Cu4Ag2PdIn3Sn2 [Pm, no. 6] by PBEsol => density of states within about 0.4 eV of the Fermi level 0.358 states/eV per atom
AuSbO2 [R-3m] by AM05 => density of states within about 0.2 eV of the Fermi level 0.865 states/eV per atom, mean Fermi velocity 3.471 10⁵ m/s
cadmium platinum gallium germanide (Cd3PtGa3Ge2) [P-62m, no. 189] by WC => calculated band gap 0.00 eV
1T-NbTe2 [P-3m1] by r²SCAN+rVV10 => lattice constant a 3.697 Å, lattice constant c 6.896 Å, density 7.081 g/cm³, mean distance to the nearest neighbour 2.802 Å; vs experiment: NbTe2 (P-3m1): a = 3.66 Å (nanostructure); NbTe2 (hexagonal): density = 7.6 g/cm³ (298 K)
Y2C electride [R-3m], +0.75% biaxial strain in the (10-10) plane by r²SCAN => lattice constant c 18.50 Å, density 4.486 g/cm³, mean distance to the nearest neighbour 2.483 Å, shortest distance from C to its first shell of neighbours 2.483 Å, longest distance from C to its first shell of neighbours 2.496 Å, strain normal to the (10-10) plane -0.344 %; vs experiment: unstrained Y2C (CdCl2 type, rhombohedral, R-3m): c = 17.96 Å
cobalt silicide (Co5Si6) [Immm, no. 71] by r²SCAN => bulk modulus 220 GPa
Rb-Al-Pb-Sn compound Rb2Al2PbSn [P4mm, no. 99], on the lattice of Rb2In2PbSn by PBEsol (remark: doubtful) => reflectance at 589 nm 39.63 %, extinction coefficient at 589 nm 2.065
PbClI [Pnma] by LDA (VWN) => calculated smallest direct gap 2.637 eV
scandium palladium silicide (Sc2PdSi2) [C2/m, no. 12], -1.2% uniaxial strain along [001] by PET-OMAD-S (machine-learned potential) => energy relative to the unstrained cell 1.022 meV/atom, uniaxial stress, positive in tension -1.656 GPa
L12 Ni3Fe [Pm-3m, no. 221] by HSE06 => elastic constant C44 145.1 GPa, largest spin moment on one atom 3.569 μB, Poisson's ratio (Hill average) 0.251, longitudinal speed of sound in a polycrystal 6.171 km/s, transverse speed of sound in a polycrystal 3.561 km/s, elastic Debye temperature 525.1 K; vs experiment: C44 = 123 GPa (rectangular parallelepiped resonance), ordered moment = 2.97 μB (Cu3Au type (L1_2), for Fe, 298 K, neutron diffraction and magnetization); Ni3Fe (phase not stated): Debye temperature = 400 K (calorimetric, approximate value, specific heat)
Nb-Pt compound NbPt8 [I4/mmm, no. 139] by MACE-MPA-0 (machine-learned potential) => lowest optical phonon at the zone centre (negative if imaginary) 77.78 cm⁻¹
U2RuGa8 [P4/mmm], +2.4% uniaxial strain along [001], other dimensions held by LDA (remark: not the ground state) => density of states within about 0.4 eV of the Fermi level 1.242 states/eV per atom, spin polarisation near the Fermi level 30.47 %, energy relative to the unstrained cell 5.463 meV/atom, uniaxial stress, positive in tension 4.086 GPa
PbSn4HgSe6 [P2/m], +2% biaxial strain in the (010) plane by MACE-MPA-0 (machine-learned potential) => volume 27.9 Å³/atom
WIrNi4 [F-43m], -1.5% biaxial strain in the (001) plane by PBEsol => volume 11.3 Å³/atom
cadmium mercury zinc sulfide (CdHgZn2S4) [P1, no. 1] by PET-OMat-S (machine-learned potential) => formation energy -0.58 eV/atom
potassium nickel lead oxide (K2NiPbO4) [P2/m, no. 10] by r²SCAN => density 6.070 g/cm³, mean distance to the nearest neighbour 2.264 Å, lattice constant a 5.559 Å, lattice constant b 3.326 Å, lattice constant c 6.308 Å, β of the conventional cell 106.8 °
corundum-type In2O3 [R-3c] by QSGW => calculated band gap 3.62 eV; vs experiment: optical gap = 3.7 eV (corundum (α))
ZrSeTe [P1, no. 1] by TM => density of states within about 0.4 eV of the Fermi level 0.208 states/eV per atom
magnesium yttrium telluride (Mg3YTe4) [Cmmm, no. 65], +3% biaxial strain in the (001) plane by r²SCAN => lattice constant a 8.919 Å, lattice constant b 12.50 Å, lattice constant c 4.125 Å, density 4.855 g/cm³, mean distance to the nearest neighbour 3.021 Å, shortest distance from Te to its first shell of neighbours 2.972 Å
Ga4N3P [R3m] by PBEsol => density of states within about 0.2 eV of the Fermi level 0.069 states/eV per atom
Hf2CAs [P6_3/mmc, no. 194], -2% biaxial strain in the (0001) plane by PBEsol+SOC => density of states within about 0.2 eV of the Fermi level 0.587 states/eV per atom, energy relative to the unstrained cell 9.976 meV/atom, mean in-plane stress, positive in tension -4.620 GPa
Zr3PtNiAgAl3 [P-62m, no. 189] by LDA => density of states within about 0.4 eV of the Fermi level 0.572 states/eV per atom
rhombohedral graphite (carbon), +2% uniaxial strain along [0001] by LDA => volume 8.8 Å³/atom; vs experiment: unstrained C (R-3m): volume = 8.74 Å³/atom (diffraction)
C2H4N2S2 [P2_1/c, no. 14] by r²SCAN+D3(BJ) => volume 12.1 Å³/atom